At the DFT (r2SCAN) level, Cd4Te2SeS [I-42m] shows a volume of 31 Å³/atom.

At the DFT (r2SCAN) level, Ca3AsN [Pnma] shows a volume of 21 Å³/atom. When Ca3AsN (Pnma) is measured, the volume is 21.45 Å³/atom (diffraction).

According to DFT (r2SCAN), wurtsalt ZnZrN₂ has a volume of 12 Å³/atom.

According to r2SCAN+rVV10, monoclinic Sb1 Sc4 Te4 [C2/m] has a volume of 28 Å³/atom.

At the r2SCAN+rVV10 level, orthorhombic Al1 In2 N3 [Cmc2₁] shows a volume of 14 Å³/atom.

At the DFT (r2SCAN) level, chalcopyrite AgGaTe₂ shows a volume of 31 Å³/atom. As measured, it has a volume of 29.51 Å³/atom (diffraction).

According to DFT (r2SCAN), orthorhombic Mn1 Ni5 [Cmmm] has a volume of 11 Å³/atom.

At the DFT (r2SCAN) level, orthorhombic Fe1 Si2 [Cmce] shows a volume of 12 Å³/atom. When it is measured, the volume is 12.54 Å³/atom (diffraction).

According to DFT (r2SCAN), ErScIn [P63/mmc] has a volume of 25 Å³/atom.

At the DFT (r2SCAN) level, hexagonal C2 Hf3 S1 [P6₃/mmc] shows a volume of 14 Å³/atom.

At the DFT (r2SCAN) level, Ti2GaC MAX phase [P63/mmc] shows a volume of 14 Å³/atom.

According to DFT (r2SCAN), tetragonal Gd1 O1 Sb1 Zn1 [P4/nmm] has a volume of 20 Å³/atom.